Simulation summary

gallium aluminum phosphide (Ga2AlP3) (space group I-4m2), lattice fixed to that of Ga2AlAs3; GW (G0W0 from PBEsol); calculated band-gap energy 2.0 eV
Pt4CuAl10 intermetallic (space group I4/mmm), -1.2% strain applied along the [110] axis; DFT (LDA); calculated band-gap energy 0.0 eV
Sn4S5Se3 (space group Cm), +1.6% strain applied along the [100] axis; HSE06@PBE; calculated band-gap energy 1.2 eV [experiment: unstrained SnS1.25Se0.75 (alloy, P-3m1): optical gap 1.71 eV (300 K, piezoreflectance)]
GeSn7 (space group P-43m), +0.8% strain applied along the [110] axis; DFT (r2SCAN); calculated band-gap energy 0.0 eV
lanthanum yttrium aluminum oxide (LaYAl2O6) (space group Imm2); DFT (r2SCAN); calculated band-gap energy 4.7 eV
Ba2ZrTiO6 (space group Fm-3m); DFT (r2SCAN); calculated band-gap energy 2.8 eV [experiment: Ba2ZrTiO6 (alloy, Pm-3m): band gap 3.3 eV (diffuse reflectance)]
scandium indium nitride (ScInN2) (space group R-3m); DFT-PBE; calculated band-gap energy 1.9 eV
rock-salt caesium iodide, (111) in-plane biaxial strain of +3%; HSE06@PBE; calculated band-gap energy 4.8 eV [experiment: unstrained CsI (Pm-3m): band gap 6.2 eV]
SnGeSe2 (space group R-3m), (0001) in-plane biaxial strain of +1%; DFT (r2SCAN); calculated band-gap energy 0.0 eV
In3GaSe3S (space group P3m1), +3% biaxial strain in the (0001) plane, other dimensions held; r2SCAN+D4; calculated band-gap energy 0.4 eV
rubidium silver indium bromide (Rb2AgInBr6) (space group Fm-3m), lattice fixed to that of Cs2AgInBr6; DFT-PBEsol; calculated band-gap energy 0.0 eV
lithium lanthanum molybdenum oxide (LiLaMo2O8) (space group I-4); HSE06@PBE; calculated band-gap energy 5.3 eV